Within PET-OMAD-S (machine-learned potential), a neutral vacancy on the tin sublattice (V_{Sn}) in monoclinic Bi4 In5 Sn2 [P2/m] (33-atom host supercell, chemical potentials taken from the elemental phases) is found to have an E_form of 0.4 eV. monoclinic S3 Sc5 Se1 Si1 [Cm] was studied in MS1 (remark: doubtful: it includes the strain energy of another functional's geometry), where its mixing enthalpy with respect to I4/m Sc5SiSe4 and I4/m Sc5SiS4 equals 7.302 meV atom⁻¹. A copper-for-platinum substitution (Cu_{Pt}) in tetragonal Cs2 H4 Pt1 [P4_2/mnm] (on 1 of 4 sublattice sites) was studied in PBEsol, where its substitution energy E_sub equals 2.7 eV. Within MGGAC, trirutile Cr2TeO6 is found to have a maximum local spin moment of 2.859 μB. Experiment gives Cr2TeO6 (P42/mnm) an ordered moment of 2.45 μB (powder, for Cr, 4.2 K, neutron diffraction). Within r²SCAN, a neutral hydrogen interstitial (H_{i}) in orthorhombic Hf2 Ir5 Pt1 [Pbam] (32 atoms per supercell) is found to have a maximum host-atom displacement of 0.040 Å. Within HSE06, the (11-20) surface plane of trigonal Co1 Mo2 Ni2 Si4 [P-3m1] (3.8 Å thin film) is found to have an electronic density of states near the Fermi level (within about 0.2 eV) of 0.411 states/eV per atom. Within HSEsol, a magnesium-for-zinc substitution (Mg_{Zn}) in monoclinic Ba1 Sr2 Zn1 [C2/m] (on 1 of 8 sublattice sites) is found to have an electronic density of states near the Fermi level (within about 0.4 eV) of 0.852 states/eV per atom. Neutral antisite copper on the nickel sublattice (Cu_{Ni}) in cubic Cu1 Ni4 Sc1 [F-43m] (24 atoms per supercell) was studied in r²SCAN, where its average nearest-neighbor outward relaxation at the defect site equals 0.017 Å and its maximum host-atom displacement equals 0.024 Å. monoclinic Co3 Ir1 Ni1 [Cm] was studied in r2SCAN+rVV10, where its total magnetic moment per atom equals 1.4 μB/atom. Within HSE06, In substituting for Zn in Cu2ZnSiSe4 [I-42m] (1 in 4) (remark: doubtful: the cells may be in different spin or electronic states, so their differences needn't come from the stated change) is found to have a calculated widest band gap in the vicinity of the Fermi level of 0.799 eV. When undoped Cu2ZnSiSe4 (wurtz-stannite, Pmn21) is measured, the band gap is 2.2 eV (300 K, indirect). monoclinic Sc2 Te1 [C2/m] was studied in LDA, where its electronic density of states near the Fermi level (within about 0.4 eV) equals 1.047 states/eV per atom. Within HISS, a zirconium-for-actinium substitution (Zr_{Ac}) in orthorhombic Ac1 O3 Sc1 [Imma] (on 1 of 8 sublattice sites) is found to have a calculated widest band gap in the vicinity of the Fermi level of 4.067 eV, a calculated energy gap between occupied and unoccupied states of 2.327 eV and a total spin moment m_s of the cell of 1 μB. Within DD-r2SCANH, a sodium-for-bismuth substitution (Na_{Bi}) in α-bismuth triselenide (on 1 of 14 sublattice sites) (remark: doubtful: the k-mesh, or the interpolation on it, may be too coarse) is found to have a calculated energy gap between occupied and unoccupied states of 0.110 eV. Within r²SCAN, a gallium-for-aluminum substitution (Ga_{Al}) (13-fold site) in tetragonal Al5 Ni2 Ru1 Ti2 [P4/mmm] (on 1 of 20 sublattice sites) is found to have a lattice constant a of 2.904 Å, a c-axis length of 16.44 Å, a mean distance between the dopant and its 13 nearest neighbours of 2.735 Å and a change in average atomic volume of -0.082 %. Within MACE-MPA-0 (machine-learned potential), hexagonal C2 Cr4 P1 Zn1 [P-6m2] is found to have a Hill shear modulus of 95.39 GPa, a Hill-averaged Young's modulus of 241.2 GPa, a c11 of 291.6 GPa, a c12 of 103.9 GPa, a c13 of 118.2 GPa and a c33 of 271.3 GPa. Within PET-OMAD-S (machine-learned potential), tetragonal Pt1 Ta4 [I4/m] is found to have a lowest zone-center optical phonon frequency (negative if imaginary) of 90.07 cm⁻¹. An arsenic-for-nitrogen substitution (As_{N}) (next to 1 P) in wurtzite-derived Zn2PN3 (on 1 of 18 sublattice sites) was studied in MS-B86bl (remark: doubtful: it includes the strain energy of another functional's geometry), where its substitution energy E_sub equals 2.9 eV. Within MS0, Na substituting for Sr in Sr2MgRhO6 [R-3] (1 in 6) (remark: not the ground state) is found to have an electronic density of states near the Fermi level (within about 0.4 eV) of 0.339 states/eV per atom, a spin polarization around the Fermi energy of -46.27 %, a total spin moment m_s of the cell of 9.999 μB and a maximum local spin moment of 1.408 μB. monoclinic C5 Ge3 Si6 Sn2 [Pm] was studied in GFN1-xTB (tight binding), where its electronic density of states near the Fermi level (within about 0.4 eV) equals 0.154 states/eV per atom. Within SevenNet-l3i5 (machine-learned potential), rhombohedral Bi1 Cd1 O3 [R3] is found to have a formation energy per atom of -1.0 eV/atom. Within LDA, the (110) surface of NpTe [Fm-3m] (12.9 Å film) (remark: doubtful) is found to have a total magnetic moment per atom of 2.2 μB/atom. Within SevenNet-0 (machine-learned potential), orthorhombic Mg2 Pb1 Se2 Te1 [Cmc2_1] is found to have a bulk elastic modulus of 36 GPa. Within r²SCAN, Ge substituting for Al (site 2 of 7) in WAl4 [Cm] (1 in 24) is found to have an electronic density of states near the Fermi level (within about 0.4 eV) of 0.256 states/eV per atom. Neutral antisite hafnium on the zirconium sublattice (Hf_{Zr}) (next to 6 Bi, 2 Hf and 2 Zr) in orthorhombic Bi4 Hf1 Zr3 [Pmmn] (32 atoms per supercell) was studied in r²SCAN, where its electronic density of states near the Fermi level (within about 0.4 eV) equals 0.549 states/eV per atom. tetragonal C1 Sc4 Se3 [I4/mmm] was studied in LDA, where its V/N equals 18 Å³/atom. Within MACE-MPA-0 (machine-learned potential), HfZr2Sc3CoBi2 [Amm2] is found to have a V/N of 22 Å³/atom. Within HSEsol, a silicon-for-boron substitution (Si_{B}) (site 1 of 2) in triclinic Al3 As6 B2 In1 [P1] (on 1 of 4 sublattice sites) is found to have a calculated energy gap between occupied and unoccupied states of 0.000 eV. Within PBEsol, the (110) surface plane of tetragonal Au5 Co1 [P4/mmm] (8.1 Å thin film) is found to have a surface energy per unit area of 1.3 J m-2. Within r²SCAN, orthorhombic Au2 Ti1 Zn2 [Cmcm] is found to have a formation energy per atom of -0.3 eV/atom. The (110) surface plane of tetragonal Ni2 Ti3 [P4/mmm] (8.4 Å thin film) was studied in PBEsol, where its electronic density of states near the Fermi level (within about 0.2 eV) equals 1.124 states/eV per atom. tetragonal Br2 Cs2 I4 U1 [I4/mmm] was studied in r²SCAN, where its V/N equals 46 Å³/atom. Within HSE06, the (100) surface plane of orthorhombic C1 Mo1 N2 Nb3 [Immm] (4.4 Å thin film) is found to have a calculated band gap of 0.0 eV.